* monoclinic BaSe2 (barium selenide) (space group No. 15): DFT-HSE06 theoretical direct band gap 1.72 eV
* orthorhombic Cl2GeS (space group No. 52): DFT-HSE06 theoretical direct band gap 4.29 eV, theoretical SOC-corrected band gap 4.20 eV
* cubic Ca3N2 (calcium nitride) (space group No. 206): DFT-HSE06 theoretical direct band gap 2.09 eV [observed: band gap 1.55 eV (α, anti-bixbyite)]
* Cu2HgGeTeSe3 (space group Cm): DFT-HSE06 theoretical direct band gap 0.45 eV, theoretical SOC-corrected band gap 0.33 eV
* orthorhombic Y3CoO6 (yttrium cobalt oxide) (space group No. 36): DFT-HSE06 theoretical direct band gap 3.35 eV, theoretical density 5.30 g/cm³, energy above the convex hull of competing phases 24 meV/atom
* cubic SrCa3O4 (strontium calcium oxide) (space group No. 221): DFT-HSE06 theoretical direct band gap 5.01 eV, theoretical SOC-corrected band gap 4.97 eV
* delafossite CuInO2 (space group R-3m): DFT-HSE06 theoretical direct band gap 2.65 eV, theoretical SOC-corrected band gap 1.70 eV, theoretical density 6.37 g/cm³, energy above the convex hull of competing phases -9 meV/atom
* triclinic Sc4Hf3O12 (scandium hafnium oxide) (space group No. 2): DFT-HSE06 theoretical direct band gap 6.09 eV
* tetragonal HfV2O6 (hafnium vanadium oxide) (space group No. 136): r2SCAN+U theoretical direct band gap 0.91 eV
* Mg2Mo3O8 (space group P63mc): DFT-HSE06 theoretical direct band gap 2.98 eV, theoretical SOC-corrected band gap 2.98 eV
* Ca2AlNbO6 (space group P21/c): DFT-HSE06 theoretical direct band gap 5.20 eV
* tetragonal CaSnSe2 (calcium tin selenide) (space group No. 141): DFT-r2SCAN theoretical direct band gap 0.85 eV
* CoCN2 (space group P63/mmc): DFT-HSE06 theoretical direct band gap 3.20 eV
* rhombohedral As2Ge3Se6 (space group No. 166): DFT-HSE06 theoretical direct band gap 0.59 eV, theoretical SOC-corrected band gap 0.52 eV
* monoclinic Cu2HgSSe3Si (space group No. 8): DFT-r2SCAN theoretical direct band gap 0.37 eV
* monoclinic AsS2 (space group No. 12): DFT-HSE06 theoretical direct band gap 1.97 eV, theoretical SOC-corrected band gap 1.64 eV
* orthorhombic CClDy2N3 (space group No. 65): DFT-HSE06 (remark: 4f levels left out) theoretical direct band gap 3.73 eV
* tetragonal CuInSiTe4 (space group No. 82): DFT-HSE06 theoretical direct band gap 1.86 eV, theoretical SOC-corrected band gap 1.51 eV
* Cs2Pt(BrO3)6 (space group R-3): DFT-HSE06 theoretical direct band gap 4.22 eV
* triclinic BaBr4 (barium bromide) (space group No. 2): DFT-HSE06 theoretical direct band gap 3.02 eV
* La3Ga5SnO14 (space group P321): DFT-HSE06 theoretical direct band gap 5.27 eV, theoretical SOC-corrected band gap 5.16 eV [observed: band gap 4.6 eV (UV-vis absorption edge), band gap 4.6 eV (langasite family)]
* CoSn(PO4)2 (space group P21/m): r2SCAN+U theoretical direct band gap 2.73 eV, theoretical SOC-corrected band gap 2.70 eV
* zavaritskite (BiFO): DFT-HSE06 theoretical direct band gap 4.51 eV [observed: band gap 3.93 eV (powder, diffuse reflectance)]
* orthorhombic CsTmCdSe3 (cesium thulium cadmium selenide) (space group No. 63): DFT-HSE06 (remark: 4f levels left out) theoretical direct band gap 3.15 eV, theoretical SOC-corrected band gap 3.02 eV
* orthorhombic AsCuGeSe (space group No. 29): DFT-HSE06 theoretical direct band gap 0.69 eV
* monoclinic Li3TaO4 (lithium tantalum oxide) (space group No. 13): DFT-HSE06 theoretical direct band gap 6.18 eV [observed: Li3TaO4 (alloy, Fm-3m): smallest direct gap 4.95 eV (diffuse reflectance)]
* tetragonal GeMgMnO4 (space group No. 91): r2SCAN+U theoretical direct band gap 2.67 eV
* stannite-type Cu2HgSnTe4: DFT-HSE06 theoretical direct band gap 0.36 eV, theoretical SOC-corrected band gap 0.12 eV
* monoclinic NaP2S6Sb (space group No. 4): DFT-HSE06 theoretical direct band gap 3.03 eV, theoretical SOC-corrected band gap 2.84 eV
* triclinic Cu2Se2SiTe2Zn (space group No. 1): HSE06+D3 theoretical direct band gap 1.91 eV, theoretical SOC-corrected band gap 1.77 eV, theoretical density 5.74 g/cm³, energy above the convex hull of competing phases 11 meV/atom
* BiAsTe3 (space group P21/m): DFT-HSE06 theoretical direct band gap 1.13 eV
* tetragonal Ca2GaN4P (space group No. 82): DFT-r2SCAN theoretical direct band gap 4.36 eV